According to PBE+D3, CuAu-ordered Ga₂PAs (remark: doubtful) has a volume of 21.6 Å3/atom.
At the PBE level, tin [Cmce] shows a volume of 31.7 Å3/atom. When Sn (I41/amd) is measured, the volume is 27.05 Å³/atom (diffraction).
According to AM05, alpha-titanium [P6₃/mmc] has a volume of 16.7 Å3/atom. Measurements on Ti (P63/mmc) find a volume of 17.64 Å³/atom (diffraction).
According to EAM (force field), TiAu₂Al [Fm-3m] has a volume of 17.9 Å3/atom.
According to PBEsol, A15 Nb₃Ga has a volume of 16.8 Å3/atom. When it is measured, the volume is 17.21 Å³/atom (diffraction).
At the PET-OMAD-S (machine-learned potential) level, barium [Im-3m] (at 4.5 GPa) shows a volume of 40.6 Å3/atom. In experiments on Ba (Im-3m) at ambient pressure, the volume is 62.50 Å³/atom (5 K, diffraction).
At the PBEsol level, rock-salt CaO [Fm-3m] (-1.5% uniaxial strain along [001]) shows a volume of 13.4 Å3/atom. Experiment gives unstrained CaO (Fm-3m) a volume of 13.97 Å³/atom (293 K, diffraction).
At the PET-OMAD-S (machine-learned potential) level, wurtzite zinc sulfide (starting prototype: wurtzite) shows a volume of 19.2 Å3/atom. When it is measured, the volume is 19.81 Å³/atom (diffraction).